## TiTa2Ge3C6 (P3m1)
SCAN results
remark: doubtful: it includes the strain energy of another functional's geometry
enthalpy of formation: 0.2 eV per atom

## SnAu3Sr (P4/nmm)
GAM results
remark: doubtful: it includes the strain energy of another functional's geometry
enthalpy of formation: -0.3 eV per atom

## SnHgNa2SSe3 (Cm)
GGA-PBEsol results
enthalpy of formation: -0.6 eV per atom

## PdIrMnTi (P42/mmc)
r²SCAN results
enthalpy of formation: -0.7 eV per atom

## Mg2SnF6 (P-62m)
SevenNet-0 (machine-learned potential) results
enthalpy of formation: -3.0 eV per atom

## C7H6N4Se3 (P-1)
r2SCAN+D3(BJ) results
enthalpy of formation: 0.1 eV per atom

## In4AuIrBa2 (Amm2)
r²SCAN results
enthalpy of formation: -0.6 eV per atom

## HfRhGa (P-62m)
r²SCAN results
enthalpy of formation: -0.9 eV per atom

## VY3O6 (R3)
GGA-PBEsol results
enthalpy of formation: -3.2 eV per atom

## IrSnTe4 (C2)
GGA-PBEsol results
enthalpy of formation: -0.2 eV per atom

## Zr3NbSe5Te3 (P3m1)
GGA-PBEsol results
remark: doubtful: it includes the strain energy of another functional's geometry
enthalpy of formation: -0.9 eV per atom

## NiPdGe2 (P4mm)
r²SCAN results
enthalpy of formation: -0.2 eV per atom

## GaAu2Fe (Fm-3m)
r²SCAN results
remark: not the ground state
enthalpy of formation: 0.0 eV per atom

## Sr2GeS3 (C2/c)
GGA-PBEsol results
enthalpy of formation: -1.5 eV per atom

## GaMg2 (P-62c)
r²SCAN results
enthalpy of formation: -0.2 eV per atom
experimental value: formation enthalpy = -35.1 kJ/mol, or -0.12126 eV/atom (referred to solid Mg and solid Ga)

## Ga4NAs2Sb (R3m)
r²SCAN results
enthalpy of formation: -0.1 eV per atom

## Ni3CaSi2 (P6/mmm)
r²SCAN results
enthalpy of formation: -0.6 eV per atom

## Ba2Li2STeF2 (P4mm)
PET-MAD-S 1.6 (machine-learned potential) results
enthalpy of formation: -2.7 eV per atom

## TiCrBr5 (Immm)
r2SCAN+rVV10 results
remark: doubtful: it includes the strain energy of another functional's geometry
enthalpy of formation: -1.2 eV per atom

## GaCr5V6 (Immm)
r²SCAN results
enthalpy of formation: 0.0 eV per atom

## NbCo4Al5 (P4/mmm)
PET-OMat-S (machine-learned potential) results
enthalpy of formation: -0.5 eV per atom

## YGe3 (I4/mmm)
AM05 results
remark: doubtful: it includes the strain energy of another functional's geometry
enthalpy of formation: -0.5 eV per atom

## YB2C2 (P4/mbm)
GGA-PBEsol results
enthalpy of formation: -0.5 eV per atom

## Al2CuPt2CoTi2 (P-4m2)
TM results
remark: not the ground state; doubtful: it includes the strain energy of another functional's geometry
enthalpy of formation: -0.7 eV per atom

## GaSe (F-43m)
RPA@r2SCAN results
enthalpy of formation: -0.1 eV per atom
experimental value: GaSe (P-6m2): formation enthalpy = -159 kJ/mol (298 K)

## TiNiCu2 (F-43m)
MACE-MPA-0 (machine-learned potential) results
enthalpy of formation: -0.2 eV per atom

## Ir2Ge3 (C2/c)
PET-OMat-S (machine-learned potential) results
enthalpy of formation: -0.3 eV per atom

## Pt2W2S6TeSe (Cm)
GGA-PBEsol results
enthalpy of formation: -0.4 eV per atom

## Mo2SbTe3 (P-3m1)
BEEF-vdW results
remark: doubtful: it includes the strain energy of another functional's geometry
enthalpy of formation: 0.2 eV per atom

## TcK2F6 (P-3m1)
GGA-PBEsol results
enthalpy of formation: -2.4 eV per atom

## EuZnSbF (P4/nmm)
r²SCAN results
remark: doubtful: it includes the strain energy of another functional's geometry
enthalpy of formation: -1.9 eV per atom

## Fe2WTa3 (P4/mmm)
MACE-MPA-0 (machine-learned potential) results
enthalpy of formation: -0.1 eV per atom